First-principles data

Crystal & Symmetry & Case & measured & Functional & V/N [A^3/atom] \\
\hline
phosgenite-type Pb2CO3Br2 & - & - & volume 19.67 Å³/atom (diffraction) & r²SCAN & 20.0 \\
LaCuS2 & P21/c & - & volume 20.70 Å³/atom (diffraction) & GGA-PBEsol & 19.8 \\
ordered Hf0.2Ti0.8N & I4/m, no. 87 & [001] axis strained uniaxially by +2% & - & MACE-MPA-0 (machine-learned potential) & 10.2 \\
MgTe (magnesium telluride) & Fm-3m, no. 225 & - & MgTe (P63mc): volume 32.42 Å³/atom (diffraction) & GGA-PBEsol & 25.7 \\